DFT results

Q: What does MACE-MPA-0 (machine-learned potential) give for tetragonal HfFeIr2Co2Ga2 (P-4m2)?
A: The volume is 14.0 Å³ per atom.

Q: What does GGA-PBEsol give for Sc6As2S (C2/m)?
A: The volume is 19.7 Å³ per atom.

Task: estimate the r²SCAN result for hexagonal Nb4NiInC2 (P-6m2).
Answer: volume 14.6 Å³ per atom

Q: What does r²SCAN give for rhombohedral Au2CuZn4 (R-3m)?
A: The volume is 15.8 Å³ per atom.

Task: estimate the r2SCAN+D3(BJ) result for W3Mo2S5Se5 (Cm).
Answer: volume 19.3 Å³ per atom

Task: estimate the r²SCAN result for monoclinic Pd2Cu2Ag3 (Cm).
Answer: volume 15.0 Å³ per atom

Q: What does TM give for monoclinic OsRuRh8 (P2/m)?
A: The volume is 13.7 Å³ per atom.

Task: estimate the GGA-PBEsol result for tetragonal Zr4TaNb4V3N4 (I4mm).
Answer: volume 14.1 Å³ per atom

Task: estimate the GGA-PBEsol result for tetragonal SrPd2Si2 (I4/mmm).
Answer: volume 18.1 Å³ per atom

Task: estimate the MACE-MPA-0 (machine-learned potential) result for tetragonal MnCo3 (I4/mmm).
Answer: volume 11.2 Å³ per atom

Q: What does HSE give for monoclinic AcHO2 (P21)?
A: The volume is 14.7 Å³ per atom.

Q: What does HSE06+D3(BJ) give for 1T-NbSe2 (P-3m1)?
A: The volume is 19.9 Å³ per atom.
Measurements on NbSe2 (P-6m2) find a volume of 21.56 Å³/atom (diffraction).

Q: What does r²SCAN give for monoclinic AgAuS2 (C2/m)?
A: The volume is 21.1 Å³ per atom.

Q: What does HSE give for ZrNi2Si2 (Fmmm)?
A: The volume is 13.5 Å³ per atom.
As measured, ZrNi2Si2 (I4/mmm) has a volume of 13.61 Å³/atom (diffraction).

Task: estimate the HSE06+D3 result for As2SSe2 (R-3m).
Answer: volume 21.9 Å³ per atom

Task: estimate the r²SCAN result for monoclinic Ca2RhGeSn (C2/m).
Answer: volume 23.5 Å³ per atom

Task: estimate the r²SCAN result for triclinic PdCoNiSn4 (P1).
Answer: volume 18.6 Å³ per atom

Q: What does MACE-MPA-0 (machine-learned potential) give for orthorhombic PdPt2AgO6 (Cmmm)?
A: The volume is 12.1 Å³ per atom.

Task: estimate the GGA-PBEsol result for CuGa2S3I (P1) (remark: doubtful: it relaxed to a cell whose proportions differ from the given one's by over 8%).
Answer: volume 22.2 Å³ per atom

Q: What does r2SCAN+rVV10 give for tetragonal Ta3Nb4Mn (P4/mmm)?
A: The volume is 16.9 Å³ per atom.

Task: estimate the GGA-PBEsol result for monoclinic LiNb3O8 (P21/c).
Answer: volume 11.4 Å³ per atom
As measured, LiNb3O8 (P21/c) has a volume of 11.40 Å³/atom (diffraction).

Task: estimate the r²SCAN result for BaPdO3 (P63mc).
Answer: volume 15.1 Å³ per atom

Task: estimate the MACE-MPA-0 (machine-learned potential) result for orthorhombic Ta5Pt (Cmmm).
Answer: volume 17.8 Å³ per atom

Q: What does HISS give for orthorhombic HfZr2Ru3Ge2Si (Amm2)?
A: The volume is 15.8 Å³ per atom.